Task: estimate the r²SCAN result for LuFeB4 [Cmmm].
Answer: volume 9.1 Å³ per atom

Q: What does r²SCAN give for YbMgGa [P-62m]?
A: The volume is 22.9 Å³ per atom.

Task: estimate the r²SCAN result for NaSbO3 [R-3c].
Answer: volume 11.4 Å³ per atom
In experiments on NaSbO3 (R-3), the volume is 12.92 Å³/atom (diffraction).

Q: What does r²SCAN+rVV10 give for Ba2K5P3 [P6_3/mmc]?
A: The volume is 33.0 Å³ per atom.